[MACE-MPA-0 (machine-learned potential)] SnHfSr₃O₇ (No. 107): K_0 = 130 GPa
[r2SCAN] In₂AgCo₂Pd₃ (No. 160): magnetic moment per atom = 0.51 μ_B/atom
[r²SCAN+D3(BJ)] C₈H₂F₄O₄ (No. 12), at p = 4.5 GPa: harmonic average of the effective mass of holes over crystal directions = 3.925 mₑ
[r2SCAN] Mn3B4 (Immm): a-axis length = 2.944 Å, b-axis length = 3.008 Å, cell length c = 12.88 Å, crystal density = 6.057 g/cm3, ⟨d_NN⟩ = 1.936 Å, distance from manganese to the closest atom in its first coordination shell = 2.164 Å [measured: a = 2.96, b = 3.032, c = 12.86 Å (diffraction, on the paper's own axes), density = 5.9 g/cm³ (Ta3B4 type, directly measured, not X-ray, direct density measurement)]